Calculations on the (121) face of triclinic AuSe<sub>4</sub>S<sub>2</sub>Br<sub>2</sub> in #2 with r2SCAN+rVV10 yield a specific surface energy of 0.2 J/m².
Calculations on cubic Nb<sub>9</sub>Mo<sub>7</sub> in #221 with r2SCAN yield a volumetric mass density of 9.30 g/cm3, an energy above the convex hull of competing phases of 11 meV per atom, a crystal binding energy relative to isolated atoms of 6.19 eV per atom and a D(E<sub>F</sub>) of 0.61 per eV per atom.
Calculations on orthorhombic Ho<sub>3</sub>Al<sub>4</sub> in #71 with r2SCAN yield an E<sub>form</sub> of -0.5 eV per atom.
With r2SCAN, we obtain for tetragonal TbPdSb<sub>2</sub> in #129 a plasma energy ħω_p (r2SCAN) of 4.62 eV, an electrical resistivity of a square nanowire 8 nm wide at 300 K (r2SCAN) of 49.8 uOhm cm, a ρ<sub>ph</sub>(77 K) from Ziman's formula with r2SCAN of 9.13 uOhm cm, a r2SCAN Drude scattering time τ at 300 K of 5.3 fs, a r2SCAN phonon-limited TCR at 300 K of 0.343 % per K and a maximum-to-minimum directional resistivity ratio of 3.14.
With r2SCAN, we obtain for the (11-20) face of trigonal FeTi<sub>3</sub>S<sub>6</sub> in #163 an E<sub>vac</sub> − E<sub>VBM</sub> of 5.6 eV.
Calculations on the (10-17) face of rhombohedral SrHf(BO<sub>3</sub>)<sub>2</sub> in #148 with r2SCAN (remark: perhaps lowered by a distortion) yield a specific surface energy of 0.8 J/m².
With r2SCAN, we obtain for orthorhombic ZnInAlO<sub>4</sub> in #63 a mean atomic volume of 12 Å^3/atom.
Calculations on tetragonal CuZn<sub>2</sub>BO<sub>4</sub> in #121 with HSE06 yield a mean atomic volume of 10 Å^3/atom.
With r2SCAN, we obtain for cubic Fe<sub>3</sub>AlH in #221 a calculated E<sub>g</sub> of 0.0 eV.
Calculations on Ta8CN7 in Fm-3m with r2SCAN yield a volumetric mass density of 15.09 g/cm3, an energy above the convex hull of competing phases of 325 meV per atom, a crystal binding energy relative to isolated atoms of 7.50 eV per atom and a D(E<sub>F</sub>) of 0.40 per eV per atom.
Calculations on monoclinic Co<sub>6</sub>(P<sub>3</sub>O<sub>10</sub>)(P<sub>2</sub>O<sub>7</sub>)<sub>2</sub> in #11 with r2SCAN+U yield a modulus of elasticity in shear of 46 GPa and a Young's modulus (Y) of 120 GPa.
With r2SCAN+rVV10, we obtain for the (010) surface of Cd4Te3Se in Pmm2 a specific surface energy of 0.4 J/m².
With r2SCAN, we obtain for Li7NbO6 in R3 a volumetric mass density of 3.08 g/cm3, an energy above the convex hull of competing phases of 39 meV per atom and a crystal binding energy relative to isolated atoms of 4.79 eV per atom.
With r2SCAN, we obtain for the (112) face of orthorhombic Pr<sub>3</sub>Sn<sub>5</sub> in #63 a work function of 4.0 eV.
With r2SCAN, at 300 K with vibrations, we obtain for A15 Mo<sub>3</sub>Os in #223 a vibrationally corrected r²SCAN volume at 300 K of 15.44 Å^3/atom. When it is measured, the volume is 15.34 Å³/atom (diffraction).
With r2SCAN, we obtain for orthorhombic NaYGeO<sub>4</sub> in #62 a total magnetic moment per atom of 0.0 μ_B/atom.
Calculations on anorpiment (As<sub>2</sub>S<sub>3</sub>) in #2 with r2SCAN+rVV10 yield a κ<sub>L</sub> along a at 300 K (BTE, r2SCAN) of 2.03 W m⁻¹ K⁻¹, a lattice thermal conductivity along the b axis at 300 K (BTE, r2SCAN) of 1.65 W m⁻¹ K⁻¹, a lattice thermal conductivity along the c axis at 300 K (BTE, r2SCAN) of 0.79 W m⁻¹ K⁻¹, a cutoff MFP giving half of the total lattice thermal conductivity at 300 K by the BTE with the r2SCAN meta-GGA of 15.5 nm, an isotopically pure average lattice thermal conductivity at 300 K (r2SCAN, BTE) of 1.46 W m⁻¹ K⁻¹ and a proportion of heat-carrying phonon scattering due to four-phonon interactions in an r2SCAN BTE calculation at 300 K of 12.0 %. When As2S3 (amorphous) is measured, the thermal conductivity is 0.17 W/(m K) (300 K) and the thermal conductivity is 0.16 W/(m K) (283 K).
With r2SCAN, we obtain for tetragonal BaNd<sub>2</sub>ZnS<sub>5</sub> in #140 a mean atomic volume of 24 Å^3/atom. In experiments on it, the volume is 23.24 Å³/atom (diffraction).
Calculations on LN-type ZnTiO<sub>3</sub> with r2SCAN yield a mean atomic volume of 10 Å^3/atom.
With r2SCAN, we obtain for trigonal LaMg<sub>2</sub>P<sub>2</sub> in #164 a volumetric mass density of 3.72 g/cm3, an energy above the convex hull of competing phases of -13 meV per atom, a crystal binding energy relative to isolated atoms of 3.99 eV per atom and a D(E<sub>F</sub>) of 0.32 per eV per atom.
With r2SCAN+rVV10, we obtain for CrTaO4 in I41md a total magnetic moment per atom of 0.0 μ_B/atom.
Calculations on Tb2S3 in Pnma with HSE06+D3 yield an E<sub>form</sub> of -2.5 eV per atom.
Calculations on monoclinic PbY<sub>2</sub>Si<sub>2</sub>Se<sub>8</sub> in #9 with r2SCAN+rVV10 yield an E<sub>form</sub> of -1.2 eV per atom.
With r2SCAN, we obtain for rhombohedral Hf<sub>3</sub>Co<sub>8</sub>Zn in #160 a bulk modulus B of 175 GPa.